We ran PET-OMAD-S (machine-learned potential) on Ti2V2CN [C2/m] and found that its E_f is -1.0 eV/atom.
When SrSnNbTiO6 [F-43m] (at 7.5 GPa) is calculated with r2SCAN+rVV10, the electronic DOS in a window of about ±0.2 eV centered on the Fermi energy is 0.243 states/eV per atom.
When MnFeNi6 [Cmmm] is calculated with r2SCAN+rVV10 (remark: doubtful: it includes the strain energy of another functional's geometry), the E_f is -0.2 eV/atom.
We ran PET-OMAD-S (machine-learned potential) on L12 Pt3Sn [Pm-3m] (-2.25% biaxial strain in the (110) plane, other dimensions held) (remark: without LO-TO splitting) and found that its ω_max(Γ) is 197 cm^-1.
When GeZrO4 [Pmn21] is calculated with SevenNet-l3i5 (machine-learned potential), the K_0 is 199 GPa. In experiments on GeZrO4 (I41/a), the bulk modulus is 238 GPa (high-pressure angle-dispersive powder X-ray diffraction).
We ran Tersoff (force field) on ZnO (ε_[0001] = +2.4%, uniaxial) and found that its lowest ω_opt(Γ) (< 0 if imaginary) is 20.18 cm^-1.
We ran DFT-r2SCAN on NiCu [P-6m2] (remark: doubtful) and found that its electronic DOS in a window of about ±0.2 eV centered on the Fermi energy is 0.785 states/eV per atom.
When Pb4SSe3 [P4/mmm] (-1.5% uniaxial strain along [001]) is calculated with DFT-PBEsol, the lowest ω_opt(Γ) (< 0 if imaginary) is 10.67 cm^-1.
We ran PBE+D3(BJ) on a 2D slab of SnAsSe and found that its calculated min. direct gap is 1.774 eV.
When MoNi [P4/mmm] is calculated with DFT (LDA), the E_f is 0.0 eV/atom.
When wurtzite AlN [P63mc] (-0.8% biaxial strain in the (10-10) plane) is calculated with r2SCAN+D3(BJ), the low-frequency dielectric constant is 8. When unstrained AlN (P63mc) is measured, the static permittivity is 8.7 (at 10 GHz).
When CoSbS [P213] ((001) in-plane biaxial strain of -2.4%) is calculated with DFT-PBEsol, the calculated min. direct gap is 0.633 eV. Experimentally, CoSbS (Pbca) has an optical gap of 0.62 eV (roughly, below 200 K, by extrapolating the optical absorption edge, on a single crystal).
When TaW3S8 [Pmm2] ((010) in-plane biaxial strain of -2%) is calculated with r2SCAN+D3(BJ), the average volume per atom is 18 Å3/atom.
When NiZnGe2O6 [C2/c] is calculated with PBE+U, the lattice parameter along the a axis is 9.829 Å, the lattice constant b is 9.117 Å, the c is 5.250 Å and the conventional unit-cell parameter β is 103.1 degrees.
We ran GLLB-SC on Be4I5Br3 [P1] (-0.5% biaxial strain in the (001) plane) (remark: doubtful) and found that its hole eff. mass (directional harmonic avg.) is 2.919 mₑ.
We ran rigid-ion Morse (force field) on BaCaTi2O6 [Cmcm] (remark: doubtful) and found that its G_VRH is 86.97 GPa, its polycrystalline Young's modulus (Hill) is 222.7 GPa, its ν_H is 0.280, its v_L (polycrystal) is 7.501 km s⁻¹, its polycrystalline transverse sound velocity is 4.146 km s⁻¹ and its Debye temperature from elastic constants is 598.8 K.
We ran DFT (LDA) on YPtZn [I4mm] and found that its electronic DOS in a window of about ±0.2 eV centered on the Fermi energy is 0.454 states/eV per atom and its average Fermi velocity is 5.238 10⁵ m/s.
We ran MACE-MPA-0 (machine-learned potential) on BaAg5 [P6/mmm] (on the lattice of BaSn5) and found that its lowest ω_opt(Γ) (< 0 if imaginary) is -50.30 cm^-1.
When InAl3N4 [Pm] ((001) in-plane biaxial strain of +4.5%) is calculated with DFT-PBE, the average electron effective mass is 0.20 mₑ.
When VPtTe4 [P2/m] is calculated with PET-OMat-S (machine-learned potential), the average volume per atom is 27 Å3/atom.
We ran DFT-PBE on RbFe2S3 [Cmcm] (+0.8% uniaxial strain along [100]) and found that its net magnetization is 0.2 μB/atom.
When 3R-WS2 [R3m] is calculated with GW (G0W0@PBEsol), the calculated electronic band gap is 1.3 eV. Experimentally, WS2 (R3m) has an optical gap of 2.07 eV (3R).
We ran DFT (LDA) on 1T-TaSe2 (remark: without LO-TO splitting) and found that its ω_max(Γ) is 269 cm^-1.
When antiferrodistortive SrTiO3 ((001) in-plane biaxial strain of +0.75%) is calculated with PET-OMat-S (machine-learned potential), the average volume per atom is 12 Å3/atom. As measured, unstrained SrTiO3 (I4/mcm) has a volume of 11.84 Å³/atom (diffraction).